DFT results

orthorhombic BiMn5Pr12 [Immm, No. 71] was studied in PBE, where its volume equals 29 Å³ per atom.

tetragonal ordered InP0.5As0.5 [P-4m2, No. 115] was studied in SevenNet-l3i5+D3(BJ) (machine-learned potential), where its volume equals 27 Å³ per atom.

Experiment gives TiO2 (tetragonal) a band gap of 3.1 eV. tetragonal titanium dioxide [P4_2/nmc, No. 137] was studied in GW (G0W0 from PBE), where its calculated band gap equals 3.8 eV.

Within revPBE, cubic Al2PdCd [Fm-3m, No. 225] is found to have a volume of 17 Å³ per atom.

Within LDA, rhombohedral ordered LiCl0.5I0.5 [R-3m, No. 166] (-1.2% equibiaxial strain in (10-10)) (remark: without LO-TO splitting) is found to have a highest zone-center phonon of 358 cm⁻¹.

Within PBE+U, orthorhombic ordered Hf0.5Zr0.25Ti0.25O2 [Pmm2, No. 25] is found to have a calculated band gap of 2.7 eV.

Experimentally, unstrained PtSe2 (P-3m1) has a volume of 20.18 Å³/atom (diffraction). 1T-platinum diselenide [P-3m1, No. 164] (under uniaxial strain of -1% in the [0001] direction) was studied in LDA, where its volume equals 19 Å³ per atom.

Within r2SCAN, Sc4InN5 [C2/m] (-1% biaxial strain in the (001) plane) is found to have a lattice constant a of 10.52 Å, a lattice constant b of 3.186 Å, a lattice constant c of 7.866 Å, a density of 5.242 g/cm³, a mean distance to the nearest neighbour of 2.223 Å and a shortest distance from In to its first shell of neighbours of 2.296 Å.

In the lab, unstrained BaSiO3 (orthorhombic, P212121) shows a density of 4.399 g/cm³ (298 K). orthorhombic barium metasilicate [Amm2, No. 38] (-1% equibiaxial strain in (001)) was studied in PBEsol, where its lattice constant a equals 3.160 Å, its lattice constant b equals 6.270 Å, its lattice constant c equals 6.549 Å, its density equals 5.462 g/cm³, its mean distance to the nearest neighbour equals 1.857 Å and its shortest distance from O to its first shell of neighbours equals 1.619 Å.

CdHgCl4 [P-4m2] was studied in GW (G0W0 from PBEsol), where its calculated smallest direct gap equals 3.333 eV.

orthorhombic ordered Si0.5Ge0.5 [Pmma, No. 51] (-1.2% equibiaxial strain in (100)) was studied in r2SCAN+rVV10, where its energy relative to the unstrained cell equals 3.944 meV/atom and its mean in-plane stress, positive in tension equals -2.511 GPa.

VMoSe2Te2 [P3m1] was studied in PBE+D3(BJ), where its density equals 7.177 g/cm³, its mean distance to the nearest neighbour equals 2.570 Å, its lattice constant a equals 3.401 Å, its lattice constant c equals 12.93 Å and its mean distance from the V site to its 6 nearest neighbours equals 2.580 Å.

Within GLLB-SC, PbCdS2O6 [Pm] (+3% uniaxial strain along [001]) is found to have a calculated band gap of 4.5 eV.

Within PET-OMat-S (machine-learned potential), WMoO6 [Cmmm] (at 15 GPa) is found to have a volume of 14 Å³ per atom.

alpha-hafnium (+0.75% equibiaxial strain in (10-10)) was studied in r2SCAN, where its lowest optical phonon at the zone centre (negative if imaginary) equals 85.69 cm⁻¹.

orthorhombic NbW2RuO8 [Cmmm, No. 65] was studied in PBEsol, where its longest distance from O to its first shell of neighbours equals 2.074 Å.